DFT results

| Compound | Space group | measured | Theory | Shear modulus [GPa] | Young's modulus [GPa] |
|---|---|---|---|---|---|
| Th2CN | R-3m | - | r2SCAN+rVV10 | 90 | 230 |
| HfNi2Si | Pnma | - | DFT (PBEsol) | 82 | 216 |
| rock-salt scandium monosulphide | - | - | r2SCAN+rVV10 | 62 | 156 |
| Ta2GaC MAX phase | P63/mmc | - | DFT (r2SCAN) | 122 | 307 |
| olivine-type beryllium aluminium oxide | - | shear modulus = 160 GPa (single crystal, aggregate average of measured single-crystal elastic constants), Young's modulus = 470 GPa (chrysoberyl, single crystal, approximate value) | r2SCAN+U | 163 | 398 |
| Al2ScGe2 | P-3m1 | - | DFT (r2SCAN) | 39 | 100 |
| SrCa3Cu | P21/m | - | DFT (r2SCAN) | 7 | 18 |
| Hg3Sr4Sb | I4/mmm | - | DFT (r2SCAN) | 19 | 49 |
| Ni7MgS16 | R-3 | - | DFT (r2SCAN) | 65 | 156 |
| In2Y5O | Pnma | - | DFT (r2SCAN) | 33 | 83 |
| CoZrSc2 | Pnma | - | DFT (r2SCAN) | 31 | 83 |
| Pd9Zr2Y | P4/mmm | - | DFT (r2SCAN) | 81 | 209 |